LaScO3 [P3m1] (at 2 GPa) was studied in hybrid DFT (HSE06), where its theoretical minimum direct energy gap equals 5.430 eV. Experiment gives LaScO3 (Pnma) at ambient pressure a band gap of 6.0 eV (onset of optical conductivity).
Within DFT-PBE, an ultrathin sheet of TaSnS2Se2 (both in-plane lattice constants changed by +0.8%) (remark: doubtful) is found to have an electron work function of 5.36 eV.
Within DFT (r2SCAN), Ba4Bi3 [I-43d] is found to have a theoretical band gap of 0.00 eV.
Within DFT-PBEsol, InAlO3 [P63/mmc] (at 4.5 GPa) is found to have a wavenumber of the lowest-lying optical phonon at the Brillouin zone centre (negative if imaginary) of 92.51 cm⁻¹, a direction-averaged optical dielectric constant of 3.900 and a long-wavelength refractive index n_∞ averaged over polarisation directions of 1.975.
ordered Sn1.5GeSi0.5N4 [Pm] was studied in DFT (r2SCAN), where its lattice constant a equals 8.368 Å, its unit-cell parameter b equals 3.216 Å, its length of lattice vector c equals 8.436 Å, its crystallographic density D_x equals 5.397 g/cm3, its ⟨d_NN⟩ equals 1.861 Å and its β (conventional cell) equals 119.6 deg.
WCr2Si6 [C222] (-1% (001) biaxial strain) was studied in DFT-PBEsol, where its atomic volume equals 12.1 Å³/atom.
Within PW91, Zr2GeSiO8 [I-4] (-2.4% uniaxial strain along [110]) is found to have a strain energy per atom of 5.353 meV per atom and a uniaxial normal stress (compression negative) of -6.795 GPa.
HfWV2Si4 [Pm] was studied in DFT-PBEsol, where its near-Fermi-level density of states (DOS, window half-width ≈ 0.2 eV) equals 0.777 states/eV per atom.
CoPtNi [P3m1] was studied in MACE-MPA-0 (machine-learned potential) (remark: without LO-TO splitting), where its ω_max(Γ) equals 248 cm⁻¹.
Within GLLB-SC, Ga8P7Sb [Cm] (+4.5% uniaxial strain along [010]) is found to have a hole effective mass m_h* harmonically averaged over directions of 0.276 mₑ.
Within DFT-PBE, ordered Ge0.5Sn0.5O2 [Cmmm] (remark: doubtful) is found to have a direction-averaged optical dielectric constant of 4.915 and a long-wavelength refractive index n_∞ averaged over polarisation directions of 2.217.
Within HSE06@PBE, ordered MoSe1.5Te0.5 [P3m1] (-0.75% uniaxial deformation along [0001]) is found to have a theoretical minimum direct energy gap of 1.679 eV. Measurements on MoSe1.5Te0.5 (alloy, P63/mmc) find an optical gap of 1.42 eV (1 layer, photoluminescence peak).
Within RPBE, BaTi3O6 [P4/mmm] is found to have a net magnetization of 0.18 μ_B/atom.
AgInSn [Cm] was studied in PET-OMat-S (machine-learned potential), where its G_VRH equals 10.55 GPa, its modulus of elasticity (Hill average) equals 29.39 GPa, its Hill-averaged Poisson ratio equals 0.392, its longitudinal wave speed c_L in a polycrystal equals 2.838 km/s, its shear sound speed (polycrystalline) equals 1.195 km/s and its Debye temperature from elastic wave velocities equals 136.6 K.
Within DFT (LDA), ordered NbWSe2.5Te1.5 [P3m1] (+1% (0001) biaxial strain) is found to have a theoretical band gap of 0.00 eV.
LiCu3 [I4/mmm] (-1.5% (110) biaxial strain) was studied in MS2, where its near-Fermi-level density of states (DOS, window half-width ≈ 0.2 eV) equals 0.302 states/eV per atom and its mean Fermi speed equals 8.901 10⁵ m/s.
Within DFT-PBEsol, AuScSe2 [P3m1] is found to have an E_f of -0.90 eV atom⁻¹.
Within vdW-DF, In3Ga3Sb2As4 [Pm] (remark: doubtful) is found to have a near-Fermi-level density of states (DOS, window half-width ≈ 0.4 eV) of 0.070 states/eV per atom.
Within DFT (LDA), Cs2NaInF6 [Fm-3m] is found to have a theoretical minimum direct energy gap of 5.512 eV.
Within DFT (r2SCAN), an ultrathin sheet of HfMoTe4 (both in-plane lattice constants changed by -0.8%) is found to have an electron work function of 5.35 eV.
AlBN2 [Pmm2] (at 1.5 GPa) was studied in DFT (r2SCAN), where its hole effective mass m_h* harmonically averaged over directions equals 1.400 mₑ.
Within DFT (r2SCAN), C15 ZrMn2 (spin-polarized, FM) is found to have a near-Fermi-level density of states (DOS, window half-width ≈ 0.2 eV) of 1.002 states/eV per atom, a spin polarisation of the electronic states near the Fermi level of 33.08 % and a maximum local spin moment of 1.778 Bohr magnetons.
Within WC, AgIn2 [I4/mmm] (at 1.5 GPa) is found to have a near-Fermi-level density of states (DOS, window half-width ≈ 0.2 eV) of 0.428 states/eV per atom and a mean Fermi speed of 11.57 10⁵ m/s.
SnSi4CGe4 [Cm] (+0.8% (001) biaxial strain) was studied in GFN1-xTB (tight binding), where its near-Fermi-level density of states (DOS, window half-width ≈ 0.2 eV) equals 0.085 states/eV per atom.
Within DFT-PBEsol, CoNiB [Fmmm] is found to have an atomic volume of 8.4 Å³/atom.
Pb3SnRu2O9 [P4/mmm] (+3% (001) biaxial strain) was studied in DFT-PBEsol, where its lattice strain Δd/d_0 of the (001) planes equals -1.784 %.
TiCoNiGa [P4mm] (cell parameters taken from TiCoNiAl) was studied in DFT-PBE, where its ⟨d_NN⟩ equals 2.531 Å and its average Ga-site bond length (14 nearest neighbors) equals 2.727 Å.
Within MACE-MPA-0 (machine-learned potential), Co2FeCd [P4/mmm] is found to have a single-crystal elastic constant C44 of 96.48 GPa, a Hill-averaged Poisson ratio of 0.295, a longitudinal wave speed c_L in a polycrystal of 5.178 km/s, a shear sound speed (polycrystalline) of 2.792 km/s and a Debye temperature from elastic wave velocities of 389.2 K.
SbGa2AlN4 [P-42m] was studied in DFT-PBE, where its E_f equals -0.12 eV atom⁻¹.
Within rev-vdW-DF2, Ta4WVC6 [P3m1] is found to have a near-Fermi-level density of states (DOS, window half-width ≈ 0.4 eV) of 0.367 states/eV per atom.
Within r2SCAN+D3(BJ), Cd2AsCl [P3m1] (at 1.5 GPa) is found to have a theoretical band gap of 0.00 eV.
NaLaHf2O6 [Amm2] was studied in HSEsol, where its theoretical band gap equals 5.15 eV.